{"formula": "zinc silicate-II", "case": "under an applied pressure of 5 GPa", "xc": "SevenNet-l3i5 (machine-learned potential)", "volume [Å³ per atom]": 11.4, "observed": "Zn2SiO4 (R-3) at ambient pressure: volume = 12.52 Å³/atom (diffraction)"}